DFT results

With r2SCAN meta-GGA, we obtain for chalcopyrite In0.5Ga0.5Sb an E_form of -0.2 eV atom⁻¹.
Calculations on LaTi(BO3)2 (P-1) with r2SCAN+U yield an E_form of -3.2 eV atom⁻¹.
Calculations on KPb4V3O12 (P63) with r2SCAN+U yield an E_form of -2.1 eV atom⁻¹.
With r2SCAN meta-GGA, we obtain for ScS2 (C2/m, monoclinic) an E_form of -1.8 eV atom⁻¹.
Calculations on PdS2 (Pnnm, orthorhombic) with r2SCAN meta-GGA yield an E_form of -0.3 eV atom⁻¹. In the lab, PdS2 (Pbca) shows a formation enthalpy of -78 kJ/mol (give or take 0.044, at 298 K).
With r2SCAN+U, we obtain for NdCrO4 (I41/amd, tetragonal) an E_form of -2.7 eV atom⁻¹.
With r2SCAN+rVV10, we obtain for RuPtP6 (Pn-3, cubic) an E_form of -0.6 eV atom⁻¹.
Calculations on Ti3CN2 (P-3m1, trigonal) with r2SCAN meta-GGA yield an E_form of -1.7 eV atom⁻¹.
With HSE06+D3, we obtain for SeS2 (P-3m1) an E_form of 0.4 eV atom⁻¹.
With HSE06+D3, we obtain for ordered AgIn0.5Ga0.5Te2 (I-42m, tetragonal) an E_form of -0.3 eV atom⁻¹.
Calculations on Hg5Zn7S12 (I-4, tetragonal) with r2SCANh yield an E_form of -0.7 eV atom⁻¹.
Calculations on TlLuO2 (R-3m, rhombohedral) with r2SCAN meta-GGA yield an E_form of -2.6 eV atom⁻¹.
Calculations on HgSe (Pnma) with r2SCAN meta-GGA yield an E_form of -0.2 eV atom⁻¹. Measurements on HgSe (F-43m) find a formation enthalpy of -59.5 kJ/mol (298 K).
With r2SCAN meta-GGA, we obtain for Ir4ZnGa2Ge3 (P21212, orthorhombic) an E_form of -0.4 eV atom⁻¹.
With r2SCAN meta-GGA, we obtain for Pd5CuZn3 (P-31m, trigonal) an E_form of -0.5 eV atom⁻¹.
With r2SCAN+rVV10, we obtain for CsRbMgHg2Te4 (Ima2) an E_form of -0.8 eV atom⁻¹.